Simulation summary

With r²SCAN, we obtain for rhombohedral lithium magnesium hydride LiMgH3 (R3c, rhombohedral) (sheared by +1.5% between the [11-20] and [1-100] axes) an average nearest-neighbour interatomic distance of 1.916 Å, a shortest center-to-vertex distance in the Li coordination polyhedron of 1.919 Å and a longest Li bond length in the first coordination shell of 2.083 Å. With optB88-vdW, we obtain for hexagonal zirconium arsenide Zr2As (P-62m, hexagonal) a ΔEf of -0.89 eV/atom. With PET-MAD-S 1.6 (machine-learned potential), we obtain for Ca2MgZnGa4Al2 (C222) an incompressibility of 58 GPa. Calculations on monoclinic Mo2ZrO8 (C2/c, monoclinic) (ε_[010] = -2.4%, uniaxial) with GGA-PBEsol yield an atomic volume of 12.8 Å^3/atom. Experiment gives unstrained Mo2ZrO8 (C2/c) a volume of 13.00 Å³/atom (diffraction). With LDA, we obtain for tetragonal intermetallic CaMgPb (P4/nmm, tetragonal) (at a pressure of 2 GPa) a mean density of states in a window of roughly ±0.2 eV centred on EF of 0.183 states/eV per atom. Calculations on orthorhombic intermetallic SrNiAgZn2 (Cmcm, orthorhombic) with r²SCAN yield a ΔEf of -0.16 eV/atom. Calculations on tetragonal Al3AgAs2Te2 (P-4m2, tetragonal) with B3PW91 yield a calculated minimum vertical band gap of 2.100 eV. Calculations on tetragonal Ca2SrBaAs2O (I4mm, tetragonal) with r²SCAN yield a CBM effective mass of 0.26 m₀. Calculations on monoclinic AuRbCs3I2Cl (Pm, monoclinic) with RS-DDH yield a calculated Eg of 5.17 eV. Calculations on trigonal sodium lithium zirconium fluoride NaLiZrF6 (P312, trigonal) with GGA-PBEsol yield an incompressibility of 50 GPa. Calculations on tetragonal intermetallic HfCo2Cu (P4/mmm, tetragonal) with r2SCAN+rVV10 yield a ΔEf of -0.11 eV/atom. With rVV10, we obtain for alpha-NSe (at a pressure of 2 GPa) a lowest zone-center optical phonon frequency (negative if imaginary) of 45.71 cm⁻¹. With GGA-PBEsol, we obtain for cubic intermetallic PdCu2Al (F-43m, cubic) a ΔEf of -0.39 eV/atom. Calculations on hexagonal calcium ruthenium tin germanide CaRu3SnGe (P-6m2, hexagonal) with mBEEF yield a magnetization M of 0.34 Bohr magnetons per atom. Calculations on tetragonal ordered Sn0.5Ge0.25Si0.25 (P-4m2, tetragonal) (at a pressure of 8 GPa) with r²SCAN yield a volume strain εV of -9.966 %. Calculations on monoclinic Cu2Ba2STe2 (C2/m, monoclinic) with PET-OMAD-S (machine-learned potential) yield an atomic volume of 26.7 Å^3/atom. Calculations on cubic K2GeF6 with r²SCAN yield a CBM effective mass of 0.67 m₀. With GGA-PBEsol, we obtain for Zr3InN (Pmmm) an incompressibility of 127 GPa. Calculations on tetragonal sodium aluminum iodide NaAlI4 (I-4, tetragonal) with r²SCAN yield a lattice parameter a of 7.195 Å, a ρ_calc of 3.255 g/cm3 and an average nearest-neighbour interatomic distance of 2.646 Å. With GGA-PBEsol, we obtain for monoclinic mercury indium tin iodide HgIn2SnI4 (C2/m, monoclinic) a CBM effective mass of 0.23 m₀. With GGA-PBEsol, we obtain for trigonal CdPb2S2Se (P-3m1, trigonal) (at a pressure of 2 GPa) (remark: without LO-TO splitting) a highest-frequency Γ mode without LO–TO splitting of 248 cm⁻¹. With GGA-PBEsol, we obtain for hexagonal lanthanum zinc iodide La2Zn2I (P-6m2, hexagonal) a lowest zone-center optical phonon frequency (negative if imaginary) of 84.49 cm⁻¹, a basal-plane resistivity due to electron-phonon scattering at room temperature of 92.97 uOhm cm, a phonon-limited electrical resistivity ρc at room temperature of 63.50 uOhm cm, a dimensionless electron–phonon coupling λel-ph of 0.603 and an electron mean free path (EMFP) at room temperature of 2.747 nm. Calculations on tetragonal ordered Ge0.2Si0.8 (I-4m2, tetragonal) with BLYP yield an atomic volume of 22.0 Å^3/atom. Calculations on MoPt2-type VPt2 (Immm) (-1.5% biaxial strain in the (010) plane) with rev-vdW-DF2 yield a calculated Eg of 0.00 eV.